DFT results

C (Fd-3m), -1.5% uniaxial strain along [110] by HSE06 hybrid DFT -> theoretical smallest direct gap 6.699 eV [experiment: unstrained C (Fd-3m): smallest direct gap = 7.3 eV (ultraviolet reflectance with Kramers-Kronig analysis)]
GeTe2 (Fdd2), (001) in-plane biaxial strain of +3%, no out-of-plane cell relaxation by HSE06 hybrid DFT -> theoretical smallest direct gap 1.536 eV
CsScS2 (P63/mmc) by TM -> theoretical smallest direct gap 2.594 eV
MgPbHg2S4 (Cm) by HISS -> theoretical smallest direct gap 2.039 eV, hole effective mass (harmonic mean over directions) 0.808 m0